First-principles data

Compound & Symmetry & Case & Method & Remark & Result & experiment \\
\hline
Fe7Ga & I4/mmm & - & r2SCAN meta-GGA & - & density 8.05 g/cm³; E_hull (compound itself excluded from the hull) 3 meV/atom; cohesive energy of the solid 4.50 eV per atom; Fermi-level density of states 0.53 per eV per atom & - \\
(CH6N3)(C3H2O5N5)·H2O & P-1 & - & HSE06 hybrid DFT & - & calculated energy band gap 2.91 eV & - \\
Cu3ScSe3 & R-3 & (0001) facet & r2SCAN meta-GGA & - & ionization potential (IP) 5.54 eV & - \\
NbSe4 & P4/mcc & (110) surface & r2SCAN meta-GGA & - & surface energy γ 0.03 J m-2 & - \\
Na8O18Si7 & R-3m & - & r2SCAN meta-GGA & - & bulk modulus B 131 GPa & - \\
BaZrSi3O9 (barium zirconium silicate) & P-6c2 & - & r2SCAN meta-GGA & - & modulus of elasticity in shear 51 GPa; Young's modulus of elasticity 133 GPa & - \\
cubic calcium hexafluorozirconate & Fm-3m & - & HSE06 hybrid DFT & - & calculated energy band gap 9.26 eV & - \\
CuSScSe & C2/m & - & r2SCAN meta-GGA & - & total magnetic moment per atom 0.00 μ_B/atom & - \\
CoNbSn & F-43m & - & HSE06 hybrid DFT & - & calculated direct band gap 1.68 eV & - \\
NTiZr2 & Immm & - & PBEsol+DMFT at 600 K with a fixed double counting, paramagnetic & - & energy gap from paramagnetic DMFT 0.0 eV; m*/m_DFT from DMFT 1.08; DMFT Sommerfeld coefficient Cel/T per formula unit 7.8 mJ/(mol K²); max. local √⟨m_z²⟩ (DMFT) 1.55 μ_B; largest persistent on-site moment along one axis in the paramagnetic DMFT solution 0.14 μ_B & - \\
Co2GeTi & Fm-3m & (331) facet & r2SCAN meta-GGA & - & surface energy γ 2.40 J m-2 & - \\
O5SrV2 & Pmmn & - & HSE06 hybrid DFT & - & HSE06 Young's modulus 116 GPa; shear modulus (HSE06) 47 GPa; volumetric elastic modulus 74.3 GPa & - \\
NaRbS & P4/nmm & - & diffusion Monte Carlo on cohesion (with LDA's fixed nodes, against r2SCAN+rVV10) & - & DMC correction to E_coh -0.06 eV per atom & - \\
Ag3Ni3O8Te & C2/m & - & r2SCAN meta-GGA & - & density 6.95 g/cm³; E_hull (compound itself excluded from the hull) 66 meV/atom; cohesive energy of the solid 3.99 eV per atom; Fermi-level density of states 0.05 per eV per atom & - \\
BeSnP2 & I-42d & - & r2SCAN+rVV10 & - & density 4.00 g/cm³; E_hull (compound itself excluded from the hull) 0 meV/atom; cohesive energy of the solid 3.91 eV per atom & - \\
Li2O4Rb2Si & P-1 & - & HSE06 hybrid DFT & - & calculated direct band gap 5.82 eV & - \\
AuIn3Sr & I4mm & - & r2SCAN meta-GGA & - & ΔHf -0.56 eV per atom & - \\
Na2AlBO4 & I-4 & - & r2SCAN meta-GGA & - & modulus of elasticity in shear 61 GPa; Young's modulus of elasticity 154 GPa & - \\
LaMnSi2 & Cmcm & - & DFT (PBEsol) & the magnetic order is undecided & total magnetic moment per atom 0.46 μ_B/atom & net moment 0.45 μB/atom (extrapolated to infinite field, at 4.2 K, by magnetic measurements, on a polycrystal) \\
CuCrO4 (copper(II) chromate) & Cmcm & - & r2SCAN+U+rVV10 & - & volume 11.5 A^3/atom & - \\
MgB4 (magnesium tetraboride) & Pnma & - & diffusion Monte Carlo on cohesion (with LDA's fixed nodes, against r2SCAN) & - & DMC correction to E_coh -0.21 eV per atom & - \\
Mo2C (dimolybdenum carbide) & P-31m & - & r2SCAN+DMFT at 600 K with a fixed double counting & - & share of the density of states projected onto magnetic ions at the poorer gap edge in dynamical mean-field theory (0 if there is no gap or a wide band sets it) 0.00 % & - \\
alpha-lithium orthoborate & - & - & r2SCAN meta-GGA & - & ΔHf -2.42 eV per atom & - \\
YZrCo6B4 & P6/mmm & double counting: fixed, bands: r2scan, kelvin: 600 & r2SCAN+DMFT at 600 K with a fixed double counting, paramagnetic & - & energy gap from paramagnetic DMFT 0.0 eV; m*/m_DFT from DMFT 1.26; DMFT Sommerfeld coefficient Cel/T per formula unit 13.2 mJ/(mol K²); largest persistent on-site moment along one axis in the paramagnetic DMFT solution 0.09 μ_B; max. local √⟨m_z²⟩ (DMFT) 1.39 μ_B & - \\